intermetallic AuAg2Sn in #156; DFT (PBEsol) (remark: without LO-TO splitting); highest phonon wavenumber at q = 0 (without LO–TO splitting) 162 1/cm
GeS2 in #14; PET-OMAD-S+D3(BJ) (machine-learned potential); min. optical phonon freq. at Γ (imag. as negative) 64.55 1/cm
Cd3MgS3Se in #156, biaxially strained by +2.4% in the (0001) plane, cell otherwise fixed; DFT (PBEsol); theoretical minimum direct band gap 0.972 eV
tantalum niobium molybdenum carbide (TaNb3Mo2C3) in #156; hybrid DFT (HSE06); theoretical VBM–CBM gap 0.00 eV
calcium cadmium zinc telluride (CaCd2ZnTe4) in #82; DFT (PBEsol); hole effective mass (harmonic mean over directions) 0.364 m0; Hill-averaged shear modulus G_H 8.95 GPa; Young's modulus E in the Hill approximation 24.92 GPa; C11 45.48 GPa; C12 33.75 GPa
Cu3Au-type InNi3, +1% uniaxial deformation along [110]; DFT (PBEsol); mean atomic volume 12.5 Å3/atom
Mo3NbS2Se6 in #156; r2SCAN+D3(BJ); enthalpy of formation -0.86 eV atom⁻¹
aluminum bismuth selenide (Al2BiSe) in #166; PBEsol+SOC; theoretical VBM–CBM gap 0.00 eV
Cd3Mg2Se2Te3 in #44, pressurized to 8 GPa; DFT (r2SCAN); lattice parameter a 4.343 Å; b-axis length 4.326 Å; c-axis length 29.53 Å; ρ_calc 5.547 g cm⁻³; average nearest-neighbour interatomic distance 2.588 Å; distance from magnesium to the closest atom in its first coordination shell 2.477 Å
ordered Mg0.5Zn0.5O in #31, biaxial ε_∥ = +1.6%, (001) plane; DFT (PBEsol); theoretical minimum direct band gap 1.745 eV [experimental value: Mg0.5Zn0.5O (alloy, P63mc): band gap 4.5 eV (film)]
intermetallic SrZrPd2 in #123; DFT (r2SCAN); min. optical phonon freq. at Γ (imag. as negative) 61.95 1/cm
Sn3Pb2Si3 in Amm2; MACE-MPA-0 (machine-learned potential); enthalpy of formation 0.24 eV atom⁻¹
CuAl6Ge2 in P-62m; hybrid DFT (HSE06) (remark: doubtful: it includes the strain energy of another functional's geometry); enthalpy of formation 0.04 eV atom⁻¹
Ag2MgSnS3Se in Cm; DFT (r2SCAN); electron effective mass m* 0.17 m0
InB4PAs4 in #82; optB86b-vdW; hole effective mass (harmonic mean over directions) 0.275 m0
Al3As2Sb in #44; SCAN+rVV10; theoretical minimum direct band gap 1.250 eV
Cu2InGaTe4 in I-4; GAM; enthalpy of formation -0.20 eV atom⁻¹
Sb in C2/m; optB88-vdW; theoretical VBM–CBM gap 0.00 eV [experimental value: Sb (amorphous): band gap 0.1 eV]
intermetallic MnInCd in #47; hybrid DFT (HSE06); mean atomic volume 23.8 Å3/atom
CdSiPAs in I212121; LAK; theoretical minimum direct band gap 1.788 eV
intermetallic MgZrIrIn in #216; DFT-LDA; hole effective mass (harmonic mean over directions) 0.551 m0; Hill-averaged shear modulus G_H 53.86 GPa; Young's modulus E in the Hill approximation 144.5 GPa; C11 178.4 GPa; C12 139.0 GPa
Sc4Cu3Ag in Im-3m; WC (remark: doubtful: it includes the strain energy of another functional's geometry); ΔH_mix relative to ScAg (Pm-3m) and ScCu (Pm-3m) 21.31 meV/atom
InTi4C2As in #187; DFT (PBEsol); mean atomic volume 13.8 Å3/atom
cadmium tin fluoride (CdSnF6) in #149; vdW-DF2; mean atomic volume 15.6 Å3/atom [experimental value: CdSnF6 (R-3): volume 15.06 Å³/atom (diffraction)]